DFT results

1. Bi4Ga4CdSe [R3m, rhombohedral]: BEEF-vdW calculated band gap E_g 0.00 eV
2. Zn2HgCdS4 [Cm, monoclinic], at p = 4 GPa: DFT-LDA calculated band gap E_g 0.95 eV
3. Na3HF2 [Immm, orthorhombic], +0.8% strain applied along the [001] axis: HSE calculated band gap E_g 5.81 eV
4. rhombohedral aluminum carbide, -3% equibiaxial strain in (10-10), other strain components zero: SCAN calculated band gap E_g 1.37 eV; vs lab value: unstrained Al4C3 (R-3m): band gap 2.3 eV (single crystal, optical absorption)
5. lanthanum arsenate [I4_1/amd, tetragonal]: r²SCAN calculated band gap E_g 4.86 eV
6. SnMg2GeP4 [I-4, tetragonal]: mBJ calculated band gap E_g 2.32 eV
7. HgZnTe2 [Cm]: TASK calculated band gap E_g 0.89 eV
8. RuTa3 [Immm, orthorhombic]: GGA-PBEsol calculated band gap E_g 0.00 eV
9. TlBaO6I [P312, trigonal]: HSE calculated band gap E_g 3.26 eV
10. ZnRuSrH6 [R3m, rhombohedral], in the unit cell of SrRuCdH6: GGA-PBEsol calculated band gap E_g 2.22 eV
11. indium tantalate [C2/m, monoclinic], uniaxial [010] strain of +1.5%, laterally clamped: HSE calculated band gap E_g 5.08 eV
12. Zr2WC2 [R3m], on the lattice of Ti2WC2: GGA-PBEsol calculated band gap E_g 0.00 eV
13. elpasolite AlNaRb2F6 [Fm-3m, cubic]: GGA-PBEsol calculated band gap E_g 6.99 eV
14. Ag4NiZn3 [P4/mmm]: HSE calculated band gap E_g 0.00 eV
15. NbZr2N3 [P-3m1, trigonal]: GGA-PBEsol calculated band gap E_g 0.00 eV
16. NiAgHf2 [Amm2, orthorhombic]: HSE calculated band gap E_g 0.00 eV
17. Rh2Zr2AsP [P-4m2, tetragonal]: evGW0@r²SCAN calculated band gap E_g 1.86 eV
18. AgPdLaMg [R3m, rhombohedral]: HSE calculated band gap E_g 0.00 eV
19. VPd2 [Cmcm]: BLYP calculated band gap E_g 0.00 eV
20. PbCaK2O4 [P2/m, monoclinic]: HSE (remark: doubtful: the k-points may have missed a band edge, or a crossing of bands) calculated band gap E_g 2.67 eV
21. SnNiNb [F-43m, cubic], at p = 4.5 GPa: GGA-PBEsol calculated band gap E_g 0.00 eV
22. PdCs2F6 [P-3m1, trigonal], at p = 10 GPa: r²SCANh calculated band gap E_g 3.78 eV
23. Mo4TaNb [P3m1, trigonal]: optB86b-vdW calculated band gap E_g 0.00 eV
24. SnHf2Se6 [P-3m1, trigonal], under biaxial strain of +1.5% in the (0001) plane: N12-SX calculated band gap E_g 1.27 eV